Calculated properties

- TiCo (space group Pnma): HSE06 hybrid DFT (remark: doubtful: it includes the strain energy of another functional's geometry) ΔH$_f$ -0.06 eV atom⁻¹; vs measured: TiCo (Pm-3m): formation enthalpy = -82.6 kJ/mol (298 K, direct synthesis calorimetry)
- TiAl7 (space group P2/m), neutral Al-on-Ti antisite, 32-atom cell, Ti-rich: rev-vdW-DF2 (remark: doubtful: it includes the strain energy of another functional's geometry) ΔE$_f$ 0.92 eV